Simulation summary

Formula; Space group; System; Functional; Remark; Result; experimental value
Y5Ru2Ga; Fmmm; -; HSE12s; -; density of states within about 0.4 eV of the Fermi energy 0.625 states/eV per atom; -
full-Heusler HfNi2Sn; -; (110) surface plane, 11.0 Å thin film; r²SCAN+rVV10; -; E_surf 1.91 J/m^2; -
MgIn5Se8; I-4m2; neutral Se vacancy (V(Se)) (next to 3 In and 1 Mg), supercell size: 28 atoms; hybrid DFT (HSE06); -; density of states within about 0.4 eV of the Fermi energy 0.165 states/eV per atom; -
PtAu4Ag4; I4/mmm; (100) surface, 8.5 Å film; SOGGA; doubtful: it includes the strain energy of another functional's geometry; E_surf 1.36 J/m^2; -
Bi; P6_3/mmc; neutral Bi self-interstitial (Bi(i)), supercell size: 32 atoms; hybrid DFT (HSE06); -; calculated energy separation between the highest filled and lowest empty states 0.000 eV; -
Ti4GeC2P; P-6m2; neutral Ge self-interstitial (Ge(i)), supercell size: 32 atoms; BEEF-vdW; -; density of states within about 0.4 eV of the Fermi energy 0.441 states/eV per atom; -
YCuAs2; I4/mmm; -; SevenNet-l3i5 (machine-learned potential); -; "elastic stiffness coefficient c44 39.15 GPa; ν (Hill average) 0.314; longitudinal sound velocity v_l (polycrystalline) 4.766 km/s; shear sound speed (polycrystalline) 2.481 km/s; Debye temperature from elastic wave velocities 310.1 K"; YCuAs2 (P4/nmm): Debye temperature 265 K (polycrystal, calorimetric, heat-pulse calorimetry)
Yb4H4Br3Cl; I4mm; -; DFT (r2SCAN); -; K_0 23 GPa; -